Simulation summary

Compound  Symmetry  System  Method  Remark  Result  observed
titanium aluminum nitride (TiAlN2)  P4/mmm  -  MACE-MPA-0 (machine-learned potential)  -  C44 168.5 GPa; ν_VRH 0.248; longitudinal wave velocity of the polycrystalline aggregate 9.568 km s⁻¹; isotropic aggregate VS 5.536 km s⁻¹; elastic-constant Debye temperature TD 874.5 K  -
TiMoGeSi3  C2  -2.25% (001) biaxial strain, out-of-plane dimension fixed  GGA-PBEsol  -  N(E) within ~0.2 eV of EF 0.397 states/eV per atom; energy difference ΔE with respect to the unstrained lattice 18.26 meV/atom; mean biaxial stress (tension positive) -9.782 GPa  -
WSTe  R3m  +0.5% isotropic strain within the (0001) plane  PET-OMat-S+D3(BJ) (machine-learned potential)  -  average volume per atom 20.8 Å³ per atom  -
intermetallic Ba3Hf3Al2  P-4m2  -  GGA-PBEsol  -  cell parameter a 4.867 Å; cell length c 9.386 Å; density ρ 7.479 g/cm^3; average nearest-neighbour interatomic distance 3.223 Å; shortest bond length from Hf to its first coordination sphere 3.066 Å; longest Hf–X distance (X = first-shell neighbor) 3.442 Å  -
Hg2Sb2Te5  P-3m1  P-3m1-ordered, unlike-pair fraction 43%  r²SCAN  doubtful: it includes the strain energy of another functional's geometry  formation enthalpy -0.05 eV atom⁻¹  -
intermetallic IrNi  P4/mmm  -  PET-OMat-S (machine-learned potential)  -  average volume per atom 12.7 Å³ per atom  -
barium strontium zirconium oxide (Ba2SrZr3O9)  P-3m1  -  SevenNet-l3i5 (machine-learned potential)  -  C44 94.16 GPa; ν_VRH 0.261; longitudinal wave velocity of the polycrystalline aggregate 6.819 km s⁻¹; isotropic aggregate VS 3.877 km s⁻¹; elastic-constant Debye temperature TD 518.0 K  -
Ta3W2Pt5  P4/mmm  -  GGA-PBE  doubtful  N(E) within ~0.2 eV of EF 0.708 states/eV per atom  -
1T-HfSe2  P-3m1  sheared by +3.6% between the [11-20] and [0001] axes  rev-vdW-DF2  doubtful  conduction-band effective mass 0.43 mₑ  -
zirconium titanium platinum silicide (ZrTi6PtSi8)  Pm  P = 5 GPa  r²SCAN  -  N(E) within ~0.4 eV of EF 0.464 states/eV per atom  -
ordered GaP0.6As0.4  R3m  -  vdW-DF2  -  calculated bandgap energy 0.00 eV  GaP0.6As0.4 (alloy, F-43m): band gap 2.1 eV (300 K)
InSn  Cmme  at 0.5 GPa  GGA-PBE  -  cell parameter a 4.578 Å; unit-cell parameter b 4.588 Å; cell length c 10.51 Å; density ρ 7.025 g/cm^3; average nearest-neighbour interatomic distance 3.241 Å; shortest bond length from In to its first coordination sphere 3.241 Å  -